DFT results

Compound  Space group  Case  Functional  Remark  Result  lab value
Ru2Y4Mg3  P2/m, No. 10  (110) facet, t_film = 6.8 Å  DFT-PBEsol  -  E_vac − E_F 3.00 eV  -
BiCo2MgO6  R3, No. 146  neutral V_Co defect (site 1 of 2), calculated in a cell of 40 atoms  DFT-PBEsol  -  mean density of states in a window of roughly ±0.4 eV centred on E_F 0.472 states/eV per atom  -
Ta7ZrC4  P3m1, No. 156  -  DFT (r2SCAN)  -  density ρ 13.74 g/cm3; mean distance to the closest neighbouring atom 2.201 Å; a-axis length 6.264 Å; unit-cell edge length c 4.999 Å; average distance from Ta to its 3 nearest neighbors 2.195 Å; average distance from Zr to its 3 nearest neighbors 2.281 Å  -
ordered PuSb0.75P0.25  Pm-3m, No. 221  -  PET-OMat-S (machine-learned potential)  -  average volume per atom 28.8 Å³ per atom  -
NiCo3Rh2  P3m1, No. 156  (11-20) facet, t_film = 5.1 Å  hybrid DFT (HSE06)  -  mean density of states in a window of roughly ±0.2 eV centred on E_F 0.317 states/eV per atom; DOS spin polarization near E_F -6.55 %; largest single-site spin moment (m_max) 2.245 μB  -
Ga3Al5Sb4As4  Cm, No. 8  -  PBEsol+D3(BJ)  doubtful: it includes the strain energy of another functional's geometry  formation enthalpy 0.00 eV atom⁻¹  -
ZnAu3Sc2Mg2  P-4m2, No. 115  -  hybrid DFT (HSE06)  -  mean density of states in a window of roughly ±0.4 eV centred on E_F 0.403 states/eV per atom  -
PrKO2  R-3m, No. 166  (11-20) facet, t_film = 3.6 Å  PBEsol+SOC  -  magnetic moment per atom 0.48 μ_B/atom  -
In3La5  I4/mcm, No. 140  (101) facet, t_film = 5.5 Å  PET-MAD-S 1.6 (machine-learned potential)  -  γ_surf 0.83 J m⁻²  -
Pd3In7  Im-3m  Sn substituting for In (4-fold site), 1 in 28  r2SCAN+rVV10  doubtful: it includes the strain energy of another functional's geometry  energy of substitution 0.33 eV  -
Y8GeAs3Te4  R-3m, No. 166  Se_Te defect (site 1 of 2), 1 in every 8 substituted  DFT (LDA)  doubtful: it includes the strain energy of another functional's geometry  energy of substitution -0.67 eV  -
Hf3N4  R-3m, No. 166  -  SevenNet-0 (machine-learned potential)  -  formation enthalpy -1.65 eV atom⁻¹  -
Ca3Cu7Zn2  R-3m  -  DFT-PBEsol  -  average volume per atom 15.9 Å³ per atom  -
Cr2Ti2C3  C2/m, No. 12  (110) facet, t_film = 11.3 Å  DFT (LDA)  -  mean density of states in a window of roughly ±0.2 eV centred on E_F 0.690 states/eV per atom  -
Mo3NbSe8  P-6m2, No. 187  neutral V_Mo defect (site 1 of 2), relative to the pure elements, supercell of 36 atoms  DFT (LDA)  doubtful: it includes the strain energy of another functional's geometry  formation energy 5.60 eV  -
MgZnO2  P63mc  neutral Mg vacancy, 32-atom cell  hybrid DFT (HSE06)  -  calculated max. energy gap near E_F 2.023 eV; calculated electronic gap between occupied and empty levels 0.690 eV; total spin magnetic moment of the cell 2 μB; largest single-site spin moment (m_max) 0.575 μB  MgZnO2 (alloy, P63mc): band gap 4.5 eV (film)
InMnAgTe3  P1, No. 1  neutral V_Ag defect, relative to the pure elements, supercell of 36 atoms  DFT (LDA)  doubtful: it includes the strain energy of another functional's geometry  formation energy 0.89 eV  -
MoZnN2  P6_3/mmc, No. 194  (11-20) facet, t_film = 5.8 Å  r2SCAN+rVV10  -  γ_surf 3.01 J m⁻²  -
AlPt2MgBa  I-4m2, No. 119  Fe_Pt defect, 1 in every 10 substituted  r2SCAN+rVV10  doubtful: it includes the strain energy of another functional's geometry  energy of substitution 3.13 eV  -
BiLa4As2Te  P2/m, No. 10  neutral V_Bi defect, relative to the pure elements, supercell of 32 atoms  DFT-PBEsol  -  formation energy 2.77 eV  -
FeCsI4  P2_1/c, No. 14  S_I defect (site 4 of 4), 1 in every 16 substituted  N12  not the ground state  total spin magnetic moment of the cell 18.99 μB; largest single-site spin moment (m_max) 3.398 μB  -
Ta4WMo5  P4/mmm  (110) surface, 4.5 Å film  EAM (force field)  -  γ_surf 2.18 J m⁻²  -
Sc5GeS4  I4/m, No. 87  -  DFT (r2SCAN)  -  a-axis length 8.354 Å; unit-cell edge length c 5.265 Å; density ρ 3.847 g/cm3; mean distance to the closest neighbouring atom 2.630 Å; shortest interatomic distance d_min 2.630 Å  -
Ga2Co8V5Mn  Amm2, No. 38  -  DFT (r2SCAN)  -  average distance from V to its 8 nearest neighbors 2.483 Å  -
SnHgAg2S2Se2  C2, No. 5  Br_S defect, 1 in every 8 substituted  DFT-PBEsol  -  energy of substitution 0.08 eV  -
L10 CoNi  P4/mmm  (110) surface, 3.4 Å film  PBEsol+DMFT  -  long-time d-shell moment in the paramagnet (maximum over sites) 1.557 μB; maximum short-time (τ = 0) d-shell moment 1.839 μB  -
La6CN2  P-1  -  DFT-PBEsol  -  mean density of states in a window of roughly ±0.2 eV centred on E_F 0.861 states/eV per atom  -
SnGe4O9  C2, No. 5  neutral Sn_i defect, relative to the pure elements, supercell of 28 atoms  PET-OMat-S (machine-learned potential)  -  formation energy 0.87 eV  -
RuNb3  P4/mmm, No. 123  neutral V_Nb defect (next to 4 Nb and 4 Ru), Ru-rich limit, 32-atom supercell  DFT-PBEsol  -  formation energy 3.42 eV  -
La2YPt4Ga3  C222  neutral Pt vacancy (site 3 of 3), 30-atom cell  DFT-PBEsol  -  mean density of states in a window of roughly ±0.4 eV centred on E_F 0.710 states/eV per atom  -
In2Hf4BN  P-3m1, No. 164  -  BEEF-vdW  -  mean density of states in a window of roughly ±0.4 eV centred on E_F 0.391 states/eV per atom  -
Au2Pd8Te  C2/m, No. 12  (110) facet, t_film = 7.8 Å  hybrid DFT (HSE06)  -  E_vac − E_F 4.89 eV  -